Calculated properties

SOGGA run on Zr3Zn3N (Fd-3m, no. 227) finished: average DOS within approximately ±0.4 eV of the Fermi level = 0.635 states/eV per atom
HSE06 run on HfCoGe (P4/nmm, no. 129), neutral missing germanium atom, 24-atom cell finished: average DOS within approximately ±0.4 eV of the Fermi level = 0.410 states/eV per atom
r²SCAN run on BaPd2P (I41/amd), neutral C interstitial, 32-atom cell finished: average DOS within approximately ±0.4 eV of the Fermi level = 0.298 states/eV per atom
PBEsol+SOC run on K2VBr6 (Fm-3m, no. 225) finished: average DOS within approximately ±0.4 eV of the Fermi level = 0.450 states/eV per atom, maximum local spin moment = 1.099 μ_B, magnitude of the largest atomic orbital magnetic moment = 0.099 μ_B
HSE06 run on VW4CN4 (P3m1, no. 156), nitrogen-site arsenic (site 4 of 4), 1 in 16 finished: average DOS within approximately ±0.4 eV of the Fermi level = 0.255 states/eV per atom
HSE06 run on Fr3As (P63/mmc, no. 194), neutral interstitial hydrogen, 24-atom cell (remark: doubtful) finished: average DOS within approximately ±0.4 eV of the Fermi level = 0.843 states/eV per atom
HSEsol run on Si5C3 (P3m1, no. 156) finished: average DOS within approximately ±0.4 eV of the Fermi level = 0.167 states/eV per atom
AM05 run on Nb2Pd (P4/nmm, no. 129) finished: average DOS within approximately ±0.4 eV of the Fermi level = 0.846 states/eV per atom
AM05 run on PdCoO2 delafossite finished: average DOS within approximately ±0.4 eV of the Fermi level = 0.334 states/eV per atom
r²SCAN run on HfPd (Cmcm, no. 63), palladium-site silver, 1 in 12 finished: average DOS within approximately ±0.4 eV of the Fermi level = 0.639 states/eV per atom
r²SCAN run on RhAuCuZn (F-43m, no. 216) finished: average DOS within approximately ±0.4 eV of the Fermi level = 0.284 states/eV per atom
GGA-PBEsol run on Hf2IrAl8 (P4/mmm, no. 123), neutral aluminum on the hafnium site, 33-atom cell finished: average DOS within approximately ±0.4 eV of the Fermi level = 0.369 states/eV per atom
SOGGA11 run on BaSrZn2 (P4/mmm, no. 123) finished: average DOS within approximately ±0.4 eV of the Fermi level = 0.799 states/eV per atom
HSEsol run on Ti2CoNiPt4Al4 (Cm, no. 8) (remark: doubtful: the average over energy may be far from the value at the Fermi level itself, and can even change the other way) finished: average DOS within approximately ±0.4 eV of the Fermi level = 0.506 states/eV per atom
HSEsol run on PuAl3 (R-3m, no. 166) (remark: not the ground state) finished: average DOS within approximately ±0.4 eV of the Fermi level = 0.315 states/eV per atom, electron spin polarization in an energy window around EF = -2.75 %, maximum local spin moment = 4.754 μ_B
HISS run on SrPt2Cd4 (P42/mnm, no. 136), platinum-site nickel, 1 in 8 finished: average DOS within approximately ±0.4 eV of the Fermi level = 0.303 states/eV per atom
r²SCAN+SOC run on MgY4Ga3 (P4/mmm), Ag substituting for Mg, 1 in 4 finished: average DOS within approximately ±0.4 eV of the Fermi level = 0.521 states/eV per atom
HSE06 run on Mg3Cu2Zn2P4 (P-3m1, no. 164) finished: average DOS within approximately ±0.4 eV of the Fermi level = 0.020 states/eV per atom
vdW-DF-cx run on FeAuZn (P4/nmm), Mo substituting for Fe, 1 in 8 (remark: doubtful) finished: average DOS within approximately ±0.4 eV of the Fermi level = 0.629 states/eV per atom, electron spin polarization in an energy window around EF = -16.23 %, net μ_spin per cell = 14.14 μ_B, maximum local spin moment = 2.336 μ_B
GGA-PBEsol run on La2AlGa (Cmcm, no. 63) finished: average DOS within approximately ±0.4 eV of the Fermi level = 0.653 states/eV per atom, shear modulus (VRH average) = 37.12 GPa, E_VRH = 92.35 GPa, maximum zone-centre vibrational frequency of the computational cell = 297.8 cm⁻¹, mixing enthalpy with respect to Cmcm LaAl and Cmcm LaGa = -28.70 meV/atom, ν_VRH = 0.244
GGA-PBEsol run on Mg2Cu3Zn (P63/mmc, no. 194), neutral zinc on the copper site, 36-atom cell finished: average DOS within approximately ±0.4 eV of the Fermi level = 0.334 states/eV per atom
MS-B86bl run on Au7Al5 (C2/m, no. 12) finished: average DOS within approximately ±0.4 eV of the Fermi level = 0.272 states/eV per atom
HSE06 run on PdIn (C2/m) finished: average DOS within approximately ±0.4 eV of the Fermi level = 0.308 states/eV per atom
r²SCAN+rVV10 run on Nb3Rh (Pm-3n), W substituting for Nb, 1 in 24 finished: average DOS within approximately ±0.4 eV of the Fermi level = 0.846 states/eV per atom
HSE06+D3(BJ) run on TiSnSe4 (P-1, no. 2) (remark: doubtful: the cell's symmetry or starting geometry may have kept it from a lower structure) finished: average DOS within approximately ±0.4 eV of the Fermi level = 0.182 states/eV per atom
r²SCAN run on L12 FePd3 (Pm-3m, no. 221) finished: average DOS within approximately ±0.4 eV of the Fermi level = 0.716 states/eV per atom, electron spin polarization in an energy window around EF = -46.00 %, maximum local spin moment = 3.577 μ_B [expt.: ordered moment = 2.73 μB (ordered AuCu3 type, for Fe)]
HSE06 run on YSc3Zn8 (P3m1, no. 156) finished: average DOS within approximately ±0.4 eV of the Fermi level = 0.550 states/eV per atom
r²SCAN+SOC run on B11 TiAu (P4/nmm), As substituting for Au, 1 in 16 finished: average DOS within approximately ±0.4 eV of the Fermi level = 0.543 states/eV per atom
GGA-PBEsol run on Ag4Cu3Al (P3m1) finished: average DOS within approximately ±0.4 eV of the Fermi level = 0.283 states/eV per atom
TASK run on TaMoS3Te (Pm, no. 6) finished: average DOS within approximately ±0.4 eV of the Fermi level = 0.290 states/eV per atom
vdW-DF2 run on Ba2Au5Ge3 (P-4m2, no. 115), neutral interstitial argon, 30-atom cell finished: average DOS within approximately ±0.4 eV of the Fermi level = 0.330 states/eV per atom
HISS run on Au2In (Cmc21, no. 36) finished: average DOS within approximately ±0.4 eV of the Fermi level = 0.227 states/eV per atom